First-principles data

At the r²SCAN level, Ti7SnH2 (space group Fm-3m) shows a net spin moment of 0.00 μB/atom. At the r²SCAN level, Lu6Ni2Pd (space group Immm) shows a net spin moment of 0.00 μB/atom. At the r²SCAN level, Ti4Nb3Ga2 (space group I4/mmm) shows a net spin moment of 0.00 μB/atom. According to optB86b-vdW, SnLu2Br8 (space group #3) has a net spin moment of 0.00 μB/atom. According to r²SCAN, Zr2PTe2 (space group R-3m) has a net spin moment of 0.00 μB/atom. According to r²SCAN, LaNiO2 (space group P4/mmm) has a net spin moment of 0.00 μB/atom. According to r²SCAN, Ir3OsLu2B4 (space group #5) has a net spin moment of 0.00 μB/atom. At the r²SCAN+U level, CrLiF4 (space group #5) shows a net spin moment of 0.00 μB/atom. At the r²SCAN+rVV10 level, AlGaCu2Se4 (space group #82) shows a net spin moment of 0.00 μB/atom. According to HSEsol, Bi2CsBr7 (space group #84) has a net spin moment of 0.00 μB/atom. According to r²SCAN+rVV10, SrBi2Te4 (space group R-3m) has a net spin moment of 0.00 μB/atom. At the r²SCAN level, Ca4Pd3Pt3Be2 (space group R-3m) shows a net spin moment of 0.00 μB/atom. According to GGA-PBE, AlNi6Se2 (space group #119) has a net spin moment of 0.00 μB/atom. According to GGA-PBE, OsNi2W2Ta3 (space group #99) has a net spin moment of 0.00 μB/atom. At the GGA-PBE level, pyrite-type PbO2 shows a net spin moment of 0.00 μB/atom. At the r²SCAN+rVV10 level, CdI2-type VI2 shows a net spin moment of 0.00 μB/atom. According to r²SCAN+U, LiFeO(AsO4) (space group P-1) has a net spin moment of 0.00 μB/atom. According to r²SCAN+rVV10, Tl4Cs2Se3 (space group #12) has a net spin moment of 0.00 μB/atom. At the r²SCAN+U level, FeSr3BaO5 (space group #63) shows a net spin moment of 0.00 μB/atom. According to r²SCAN, Cs2NiSb2 (space group Immm) (remark: the magnetic order is undecided) has a net spin moment of 0.00 μB/atom. According to r²SCAN+rVV10, Si2O3Br2 (space group #37) has a net spin moment of 0.00 μB/atom. At the r²SCAN+U level, Zn3MnO4 (space group Pmn21) (remark: the magnetic order is undecided) shows a net spin moment of 0.62 μB/atom. According to GGA-PBE, CuB6S3 (space group R-3) has a net spin moment of 0.00 μB/atom. At the r²SCAN level, Hg8PdCo (space group #221) shows a net spin moment of 0.00 μB/atom. At the r²SCAN level, K4Na4O7 (space group #187) shows a net spin moment of 0.00 μB/atom. According to r²SCAN, W2TeSeI2 (space group #44) has a net spin moment of 0.00 μB/atom. According to r²SCAN, V5Ge3C (space group P63/mcm) has a net spin moment of 0.00 μB/atom. According to r²SCAN, Ca3H4Te (space group #123) has a net spin moment of 0.00 μB/atom. At the GGA-PBE level, WLu6O12 (space group #148) shows a net spin moment of 0.00 μB/atom. According to r²SCAN+rVV10, BiGeTe3 (space group #148) has a net spin moment of 0.00 μB/atom. According to PBE0, La2ZnSiO6 (space group R-3) has a net spin moment of 0.00 μB/atom. According to GGA-PBE, LaCrGe3 (space group P63/mmc) has a net spin moment of 0.26 μB/atom. In experiments on it, the saturation moment per atom is 0.25 μB (hexagonal).